Ba2CuP2 (Cmc21) | HSE06 (remark: doubtful: the run may have ended in a false, metastable or unconverged electronic or spin state) | density of states within about 0.2 eV of the Fermi level 0.410 states/eV per atom
Cu2ZnGaTe4 (I-4), -0.5% uniaxial strain along [100] | HSEsol | density of states within about 0.2 eV of the Fermi level 0.377 states/eV per atom
TaFePb2O6 (P4/mmm), -3.6% (110) biaxial strain | MS2 (remark: not the ground state; doubtful: the run may have ended in a false, metastable or unconverged electronic or spin state) | density of states within about 0.2 eV of the Fermi level 0.229 states/eV per atom | spin polarisation near the Fermi level -99.96 % | largest spin moment on one atom 0.825 μB | energy relative to the unstrained cell 43.47 meV/atom | mean in-plane stress, positive in tension -14.20 GPa [lab value: unstrained TaFePb2O6 (alloy, R3m): ordered moment 3.08 μB (for Fe, 10 K, neutron powder diffraction)]
Sb2B2P3As (P3m1) | PBEsol | density of states within about 0.2 eV of the Fermi level 0.236 states/eV per atom | shear modulus (Hill average) 32.30 GPa | Young's modulus (Hill average) 84.67 GPa | elastic constant C11 209.3 GPa | elastic constant C12 73.29 GPa | elastic constant C13 6.07 GPa
WS2 (R-3m) | rev-vdW-DF2 | density of states within about 0.2 eV of the Fermi level 0.377 states/eV per atom | mean Fermi velocity 4.595 10⁵ m/s
CoCu (P-3m1), at 5 GPa | rSCAN | density of states within about 0.2 eV of the Fermi level 0.557 states/eV per atom | spin polarisation near the Fermi level -54.63 % | largest spin moment on one atom 1.927 μB
FeRuBi2O6 (P4/mmm), under 20 GPa pressure | PBEsol+SOC | density of states within about 0.2 eV of the Fermi level 0.588 states/eV per atom | largest spin moment on one atom 3.005 μB | largest orbital moment on one atom, in size 0.070 μB
WNbS4 (P2/m) | rev-vdW-DF2 | density of states within about 0.2 eV of the Fermi level 0.511 states/eV per atom